Computed values

TaZr3CN3 (space group P4mm) / PET-OMat-S (machine-learned potential) (remark: without LO-TO splitting) / highest optical phonon frequency at Γ 594 cm⁻¹
cubic perovskite SrFeO3 (space group Pm-3m), +3% biaxial strain parallel to (110) / SOGGA (remark: without LO-TO splitting) / highest optical phonon frequency at Γ 531 cm⁻¹ [experimental value: unstrained SrFeO3 (cubic perovskite, Pm-3m): highest zone-centre phonon = 559 cm⁻¹ (300 K, far-infrared ellipsometry)]
W3Cr (space group Fm-3m) / r2SCAN (remark: without LO-TO splitting) / highest optical phonon frequency at Γ 259 cm⁻¹
Nb4Ni (space group Fmmm) / PBEsol (remark: without LO-TO splitting) / highest optical phonon frequency at Γ 248 cm⁻¹
Ba2CaTe3 (space group P-3m1) / r2SCAN (remark: without LO-TO splitting) / highest optical phonon frequency at Γ 185 cm⁻¹
Zr3N2 (space group R-3m), on the lattice of Ti3N2 / r2SCAN (remark: without LO-TO splitting) / highest optical phonon frequency at Γ 724 cm⁻¹
Sc5Nb2O12 (space group C2/m) / PET-MAD-S 1.6 (machine-learned potential) (remark: without LO-TO splitting) / highest optical phonon frequency at Γ 778 cm⁻¹
HgZn3Se3Te (space group Pmm2) / HISS (remark: without LO-TO splitting) / highest optical phonon frequency at Γ 227 cm⁻¹
HfSi2GeO8 (space group Cmmm) / PBEsol (remark: without LO-TO splitting) / highest optical phonon frequency at Γ 887 cm⁻¹
NaIrSe2 (space group R-3m) / PET-OMat-S+D3(BJ) (machine-learned potential) (remark: without LO-TO splitting) / highest optical phonon frequency at Γ 219 cm⁻¹
WGe2 (space group I4/mmm), biaxially strained by +2% in the (001) plane, cell otherwise fixed / r2SCAN (remark: without LO-TO splitting) / highest optical phonon frequency at Γ 265 cm⁻¹
CaMg2Au2 (space group I4/mmm) / PBEsol (remark: without LO-TO splitting) / highest optical phonon frequency at Γ 303 cm⁻¹
Ca3SiO (space group Imma), -1% biaxial strain parallel to (001) / HSE06 (remark: without LO-TO splitting) / highest optical phonon frequency at Γ 403 cm⁻¹
CdZn4S3Te2 (space group Imm2) / r2SCAN (remark: without LO-TO splitting) / highest optical phonon frequency at Γ 298 cm⁻¹
NbRh3 (space group Pm-3m) / LDA (remark: without LO-TO splitting) / highest optical phonon frequency at Γ 221 cm⁻¹
IrPtAl2 (space group Cmmm) / N12 (remark: without LO-TO splitting) / highest optical phonon frequency at Γ 317 cm⁻¹
Au2SnSTe2 (space group P3m1) / HISS (remark: without LO-TO splitting) / highest optical phonon frequency at Γ 177 cm⁻¹
MoCoAl2 (space group P4/mmm) / HISS (remark: not the ground state; doubtful; without LO-TO splitting) / highest optical phonon frequency at Γ 418 cm⁻¹
SrCaAl (space group P4/nmm) / PBEsol (remark: without LO-TO splitting) / highest optical phonon frequency at Γ 208 cm⁻¹
PdSn (space group P63/mmc) / rVV10 (remark: without LO-TO splitting) / highest optical phonon frequency at Γ 197 cm⁻¹
LiBaSb (space group P-6m2) / PBEsol (remark: without LO-TO splitting) / highest optical phonon frequency at Γ 354 cm⁻¹
LaAg2GeSi (space group I4mm), biaxially strained by +2.4% in the (001) plane, cell otherwise fixed / HISS (remark: without LO-TO splitting) / highest optical phonon frequency at Γ 351 cm⁻¹
SrGeP2O8 (space group C2/m) / r2SCAN (remark: without LO-TO splitting) / highest optical phonon frequency at Γ 1208 cm⁻¹
alpha-ThSi2-type LaGe2, +1% strain applied along the [001] axis / PET-MAD-S 1.6 (machine-learned potential) (remark: without LO-TO splitting) / highest optical phonon frequency at Γ 199 cm⁻¹